Simulation summary

Ca2CdPt4Ge3 (P-4m2) was studied in DFT-PBEsol, where its volume equals 19.0 Å³/atom.
Li5SbO4 (C2/m) was studied in DFT-r2SCAN, where its density of states within about 0.2 eV of the Fermi level equals 0.330 states/eV per atom.
Within SOGGA11, CeYAu4In2 (P4/mmm) (remark: doubtful: the run may have ended in a false, metastable or unconverged electronic or spin state) is found to have a density of states within about 0.2 eV of the Fermi level of 1.051 states/eV per atom and a largest spin moment on one atom of 0.000 μB.
RuCoPbO6 (P312) was studied in DFT-HSE06, where its largest spin moment on one atom equals 1.222 μB.
PbGe3 (P3m1) was studied in DFT (LDA), where its theoretical band gap equals 0.00 eV.
ZrSnO4 (I41md) was studied in MACE-MPA-0+D3(BJ) (machine-learned potential), where its volume equals 12.9 Å³/atom.
Within DD-RSH-CAM, Li2UO4 (I4/mmm) is found to have a theoretical band gap of 6.32 eV.
C6N4 (P-43m) was studied in r2SCAN+D3(BJ) (remark: doubtful: two programs disagree under rVV10), where its energy relative to the P21/c structure equals -275.0 meV/atom.
IrPt5 (C2/m) was studied in r2SCAN+SOC, where its density of states within about 0.2 eV of the Fermi level equals 1.411 states/eV per atom.
thoreaulite (Ta2SnO6) (uniaxial strain ∥ [010]: -2%) was studied in DFT-PBEsol, where its volume equals 12.8 Å³/atom. In the lab, unstrained Ta2SnO6 (Cc) shows a volume of 12.85 Å³/atom (diffraction).
Within rMS-RPBEl, Zr3TaSb2As2 (P-6m2) is found to have a density of states within about 0.4 eV of the Fermi level of 0.401 states/eV per atom.
ScGe2SbTe5 (P3m1) was studied in optPBE-vdW, where its mean electron effective mass equals 0.24 m_e.
Within PET-OMat-S (machine-learned potential), AgMnF3 (Pm-3m) is found to have a volume of 14.8 Å³/atom.
Within MS-B86bl, In3BSb4 (P4/mmm) is found to have a formation energy of 0.36 eV/atom.
K2LiTiCl6 (P-3m1) was studied in SevenNet-0 (machine-learned potential), where its volume equals 26.5 Å³/atom.
Ba2LaTaO6 (P21/c) was studied in DFT-r2SCAN, where its lattice constant a equals 6.159 Å, its lattice constant b equals 6.099 Å, its lattice constant c equals 10.54 Å, its density equals 7.084 g/cm³, its mean distance to the nearest neighbour equals 2.182 Å and its β of the conventional cell equals 125.2 °.